According to LDA, tetragonal K2MoF5 in P4/mmm (remark: not the ground state; doubtful) has a CBM effective mass of 2.61 m0.

According to HSE06, Au4In7Pd in P-43m (remark: without LO-TO splitting) has a highest-frequency Γ mode without LO–TO splitting of 156 cm⁻¹.

At the LDA level, Nb2RuAl3 in R-3m shows a formation energy of -0.4 eV/atom.

According to PBEsol, Cd2BrCl5 in C2 has a CBM effective mass of 1.40 m0.

At the PBEsol level, tetragonal Mg4ZrAg in P4/mmm shows a second-order elastic constant C33 of 65.30 GPa, a second-order elastic constant C44 of 59.17 GPa, a directionally averaged bare plasma frequency of 4.527 eV, a Drude ħω_p (ab-plane component) of 5.196 eV, a Drude plasma frequency for light polarized along c of 2.736 eV and a ⟨ρλ⟩ (orientational average) of 14.61 10⁻¹⁶ Ω m².

At the r2SCAN level, Co3AlGa2 in P-3m1 shows a DOS near EF (about ±0.4 eV) of 0.547 states/eV per atom and a mixing enthalpy with respect to Pm-3m CoAl and Pm-3m CoGa of -1.023 meV/atom.

At the PBEsol level, monoclinic YNbSe4 in C2/c (-2% equibiaxial strain in (010)) shows a lowest q = 0 optical phonon frequency ν_opt (minus sign if imaginary) of 36.11 cm⁻¹.

According to r²SCAN+D3(BJ), rhombohedral LaCl2I in R-3m has a reciprocal of the direction-averaged inverse hole effective mass of 1.490 m0.

According to r2SCAN, orthorhombic Zn2CdS2Se in Cmc2_1 has a formation energy of -0.9 eV/atom.

According to PBEsol, cubic TaNiCuZn in F-43m has a formation energy of -0.1 eV/atom.

At the PBEsol level, α-VIr (+1.2% [010] uniaxial strain) shows a volume of 13 Å³ per atom. When unstrained VIr (Cmmm) is measured, the volume is 13.67 Å³/atom (diffraction).

At the optB88-vdW level, trigonal CuAuAgIn2 in P3m1 shows a DOS near EF (about ±0.2 eV) of 0.281 states/eV per atom.